Computed values

Within hybrid DFT (HSE06), B1 BaS is found to have an elastic constant C33 of 96.5 GPa, an elastic constant C44 of 19.7 GPa and an elastic constant C66 of 19.7 GPa.
Within DFT-PBEsol, K2EuGeSe5 (P21/c) is found to have an energy of formation of -1.0 eV/atom.
Within revPBE, Ni3P (I-4, tetragonal) is found to have a spin moment of Ni of 0.00 μB.
As measured, As4S3 (Pnma) has a = 11.21, b = 9.9, c = 6.58 Å (diffraction, on the paper's own axes). Within DFT (r2SCAN), dimorphite (As4S3) (Pnma, orthorhombic) is found to have a lattice constant a of 9.403 Å, a lattice constant b of 8.267 Å and a lattice constant c of 10.547 Å.
Experimentally, PbMoO4 (I41/a) has a formation enthalpy of -1051.9 kJ/mol (wulfenite, 298.15 K). wulfenite (PbMoO4) (I41/a) was studied in HSEsol, where its energy of formation equals -1.8 eV/atom.
Measurements on Ba2BiInSe5 (Cmc21) find a band gap of 1.4 eV. Ba2BiInSe5 (Cmc21, orthorhombic) (after r2SCAN+rVV10 structural relaxation) was studied in evGW0, where its calculated band gap equals 2.2 eV.
Measurements on Mn2SiO4 (Pnma) find a bulk modulus of 128.8 GPa (ultrasonic resonance). Within RPBE, Mn2SiO4 (Pnma) is found to have a bulk modulus of 49 GPa.
As measured, MnWO4 (P2/c) has an ordered moment of 4.5 μB (wolframite, monoclinic P2/c, for Mn, 9 K, neutron diffraction). MnWO4 (P2/c) was studied in DFT-PBEsol, where its spin moment of Mn equals 3.83 μB.
spinel ZnCo2O4 was studied in r²SCAN0, where its energy of formation equals -1.7 eV/atom.
When LiNbO3 (R3c) is measured, the bulk modulus is 117.38 GPa (trigonal, single crystal, 298 K, Hill average of single-crystal constants, adiabatic, ultrasonic pulse). Within vdW-DF3-opt2, ferroelectric LiNbO3 (R3c) is found to have a bulk modulus of 117 GPa.
In the lab, ThOS (P4/nmm) shows a volume of 17.66 Å³/atom (diffraction). ThOS (P4/nmm) was studied in revTPSS, where its volume equals 18 Å³/atom.
Experiment gives Fe2As (P4/nmm) a volume of 13.10 Å³/atom (diffraction). Fe2As (P4/nmm, tetragonal) was studied in PBE+D3, where its volume equals 12 Å³/atom.